wüstite (FeO); BLYP (remark: in its own antiferromagnetic order); magnetic moment: 0.00 μB per atom
Mn7 O12 Si1 in I41/acd, #142; BLYP; magnetic moment: 0.65 μB per atom
Ru2VGe in Fm-3m; r2SCANh (remark: in its own antiferromagnetic order); magnetic moment: 0.00 μB per atom
hexagonal MnPtGa in P63/mmc, #194; vdW-DF-cx (remark: in its own antiferromagnetic order); magnetic moment: 0.00 μB per atom; vs experiment: saturation moment per atom 1.05 μB (Ni2In type, powder, magnetometry)
Ce1 P2 S7 Tl2 in P21/c, #14; vdW-DF-cx; magnetic moment: 0.08 μB per atom
Mn3 O8 Ta2 in I41/a, #88; PBE; magnetic moment: 0.19 μB per atom
Ni3P in I-4; vdW-DF2; magnetic moment: 0.00 μB per atom
Mn2 Mo3 O8 in P63mc, #186; LAK; magnetic moment: 0.00 μB per atom
Al1 Fe3 in Fm-3m, #225; HSE06; magnetic moment: 2.19 μB per atom; vs experiment: saturation moment per atom 1.3 μB
D8m Cr5Si3; PBE+D3; magnetic moment: 0.00 μB per atom
Al1 S8 V4 in F-43m, #216; PBEsol; magnetic moment: 0.04 μB per atom
Heusler Mn2VAl in Fm-3m; B3LYP; magnetic moment: 1.16 μB per atom; vs experiment: saturation moment per atom 0.485 μB (full Heusler, 5 K, magnetisation)
hexagonal Laves phase YOs2; MS2; magnetic moment: 0.00 μB per atom
B19 TiPt; BLYP; magnetic moment: 0.00 μB per atom
O2 Ru1 in P42/mnm, #136; vdW-DF3-opt2; magnetic moment: 0.00 μB per atom
B1 Co2 in I4/mcm, #140; r2SCAN+D3; magnetic moment: 0.88 μB per atom; vs experiment: saturation moment per atom 0.507 μB (Al2Cu type, bulk magnetic measurements)
filled skutterudite CeFe4P12; r2SCAN0; magnetic moment: 0.00 μB per atom
Cl1 O1 Ti1 in Pmmn, #59; PBEsol; magnetic moment: 0.00 μB per atom
Br3 Cs1 Mn1 in P63/mmc, #194; HSEsol (remark: in its own antiferromagnetic order); magnetic moment: 0.00 μB per atom
cubic NiS2; PBEsol (remark: in its own antiferromagnetic order); magnetic moment: 0.00 μB per atom
EuF2 in Fm-3m; r2SCAN0; magnetic moment: 2.33 μB per atom
EuRu4Sb12 in Im-3; revPBE; magnetic moment: 0.38 μB per atom; vs experiment: saturation moment per atom 0.429 μB (filled skutterudite, single crystal, printed per Eu)
D022 VNi3 in I4/mmm; RPBE; magnetic moment: 0.00 μB per atom
Ba3 Gd2 P4 S16 in Pbcn, #60; B3LYP (remark: in its own antiferromagnetic order); magnetic moment: 0.00 μB per atom
filled skutterudite CeOs4P12; r2SCAN+D4 (remark: in its own antiferromagnetic order); magnetic moment: 0.00 μB per atom
Ir1 Nb3 in Pm-3n, #223; revTPSS; magnetic moment: 0.00 μB per atom
Al2 Gd1 in Fd-3m, #227; BLYP; magnetic moment: 2.43 μB per atom; vs experiment: saturation moment per atom 2.37 μB (MgCu2 type, single crystal, 4.2 K, induction magnetometry)
spessartine (Mn3Al2Si3O12); rVV10 (remark: in its own antiferromagnetic order); magnetic moment: 0.00 μB per atom
AlB2-type VB2 in P6/mmm; HSEsol; magnetic moment: 0.00 μB per atom
helvite (Be3Mn4Si3O12S); r2SCAN+D4 (remark: in its own antiferromagnetic order); magnetic moment: 0.00 μB per atom
penroseite (NiSe2); revTPSS; magnetic moment: 0.00 μB per atom
Ca3 Li1 O6 Os1 in R-3c, #167; r2SCANh (remark: in its own antiferromagnetic order); magnetic moment: 0.00 μB per atom